Ta4WOsB4 in P4/m / DFT (PBE) / heat of formation -0.65 eV per atom
LiRbSiF6 in P312 / r2SCAN meta-GGA / magnetic moment per atom 0.00 μB per atom
Ga2SeS in P-3m1 / r2SCAN+rVV10 / cell volume per atom 23.1 Å³ per atom
BiMnLi in P4/nmm / DFT (PBE) / cell volume per atom 21.2 Å³ per atom
H4SeO3Cl2 in P1 / r2SCAN+D4 / magnetic moment per atom 0.00 μB per atom
Co3Mg2O6 in C2/m / r2SCAN meta-GGA / magnetic moment per atom 0.00 μB per atom
BiTiRuO6 in P312 / r2SCAN meta-GGA / heat of formation -1.91 eV per atom
Bi3CaO4Br3 in I4mm / HSE06 hybrid DFT / calculated energy gap 1.80 eV
NaH2F3 in P-1 / r2SCAN+rVV10 / magnetic moment per atom 0.00 μB per atom
Be2AlB6 in Immm / r2SCAN+rVV10 / calculated energy gap 0.00 eV
TaCuRb2Se4 in C2 / r2SCAN+rVV10 / magnetic moment per atom 0.00 μB per atom
cubic potassium hexafluorosilicate / HSE06 hybrid DFT (remark: without LO-TO splitting) / top zone-centre optical mode 737 1/cm [observed: highest zone-centre phonon 740 cm⁻¹ (powder, infrared absorption in Nujol mull)]